Computed values

## Th7Rh3 [P63mc]
hybrid DFT (HSE06) results
net spin moment: 0.0 μB/atom

## alpha-terbium
hybrid DFT (HSE06) results
remark: 4f moments left out
net spin moment: 0.7 μB/atom
measured: saturation moment per atom = 9.34 μB (magnetization)

## GdPd3 [Pm-3m, No. 221]
vdW-DF-cx results
remark: in its own antiferromagnetic order
net spin moment: 0.0 μB/atom
measured: saturation moment per atom = 1.75 μB (cubic AuCu3 type, 1.8 K, isothermal magnetisation)

## rhombohedral BiFeO3 [R3c]
B3LYP results
remark: in its own antiferromagnetic order
net spin moment: 0.0 μB/atom
measured: BiFeO3 (perovskite): saturation moment per atom = 0.01 μB (in a saturating field, 5 K, weak ferromagnetism of canted antiferromagnet, epitaxial film, SQUID magnetometry)

## Gd5Si3 [P63/mcm, No. 193]
DFT-LDA results
net spin moment: 4.6 μB/atom

## dichromium nitride [P-31m, No. 162]
vdW-DF-cx results
net spin moment: 0.0 μB/atom

## YFe3 [R-3m, No. 166]
LAK results
net spin moment: 1.7 μB/atom
measured: saturation moment per atom = 1.25 μB

## CrCl2 [Pnnm]
hybrid DFT (HSE06) results
remark: in its own antiferromagnetic order
net spin moment: 0.0 μB/atom

## Cr5B3 [I4/mcm, No. 140]
DFT (PBEsol) results
net spin moment: 0.0 μB/atom

## L12 Fe3Pt
LAK results
net spin moment: 2.4 μB/atom
measured: saturation moment per atom = 2.24 μB (Cu3Au type, 0 K, ordered state)

## cubic Laves phase SmRh2
r²SCAN+D4 results
remark: 4f moments left out
net spin moment: 0.0 μB/atom
measured: saturation moment per atom = 0.11 μB (polycrystal, 2 K, vibrating sample magnetometry at 5 T)

## Heusler Ni2MnIn
PBE+D3 results
net spin moment: 1.1 μB/atom
measured: saturation moment per atom = 1.11 μB (L21, spontaneous magnetisation at 4.2 or 5 K)